compound & space group & system & method & result & measured \\
\hline
Pb2RbS3Tl & #2 & - & HSE06 & calculated smallest valence-to-conduction band separation at the same k-point 2.06 eV & - \\
2H-NbTe2 & - & - & r2SCAN+rVV10 & V/N 27 Å^3/atom & NbTe2 (C2/m): volume 26.20 Å³/atom (diffraction) \\
ReTa4Te2W & #99 & - & r2SCAN+rVV10 & V/N 20 Å^3/atom & - \\
Ba2MnTcO6 & Fm-3m & - & r2SCAN+U & largest atomic magnetic moment 4.17 Bohr magnetons; μ0M 0.34 T; abs((N_↑ − N_↓)/(N_↑ + N_↓)) at EF 96 %; energy change from FM to the most stable non-FM ordering 54 meV per magnetic atom & - \\
LiOsO2F2 & P-421m & - & r2SCAN & ΔEf -2.0 eV atom⁻¹ & - \\
Cs3S3Sb & #160 & - & HSE06 & calculated smallest valence-to-conduction band separation at the same k-point 3.50 eV & - \\
TaC & P63/mmc & - & PBEsol & magnetization M 0.0 Bohr magnetons per atom & - \\
Cl2FLa & #194 & - & HSE06 & calculated band gap 5.9 eV & - \\
Li2O4Rb2Sn & #2 & - & DD-r2SCANH with spin-orbit coupling & calculated band gap 6.1 eV & - \\
BMnRe & #62 & - & r2SCAN & V/N 10 Å^3/atom & - \\
Ba3Fe2O8 & C2 & - & r2SCAN & V/N 16 Å^3/atom & - \\
CoF4K & #36 & - & HSE06 & calculated band gap 4.2 eV & - \\
GeMnPt & #62 & - & r2SCAN & bulk modulus K 138 GPa & - \\
Ge2Lu6Mn & #189 & - & r2SCAN & magnetization M 0.0 Bohr magnetons per atom & - \\
MnO3 & #221 & no spin & r2SCAN+U & ΔEf -0.4 eV atom⁻¹ & - \\
RbLaSe2 & R-3m & - & HSE06 & calculated smallest valence-to-conduction band separation at the same k-point 3.39 eV & - \\
FeVF6 & R-3 & - & HSE06 & largest atomic magnetic moment 4.13 Bohr magnetons; μ0M 0.32 T & - \\
CdCl6Pt & #148 & - & r2SCAN+rVV10 & V/N 23 Å^3/atom & - \\
B2Mg2MnRh5 & #127 & - & r2SCAN & V/N 13 Å^3/atom & - \\
Ni7Yb2 & #166 & - & PBEsol with Hubbard-I f levels & DFT+Hubbard-I bandgap, when zero or bounded by a 4f state 0.0 eV & - \\
F11Nb2Tl2 & #139 & - & r2SCAN & ΔEf -3.0 eV atom⁻¹ & - \\
c-Na3S4Sb & - & ion: Na, by: vacancy, directions: 1 & a learned potential (on structures that it relaxed and DFT didn't) & diffusion barrier of sodium vacancies along the easiest route, computed with a machine-learning force field (MLFF) 0.07 eV & - \\
Al3FeO6 & #8 & - & r2SCAN & largest atomic magnetic moment 3.79 Bohr magnetons; μ0M 0.00 T; energy change from FM to the most stable non-FM ordering -86.3 meV per magnetic atom & - \\
U3O8 & Cmmm & - & r2SCAN+U & bulk modulus K 181 GPa & - \\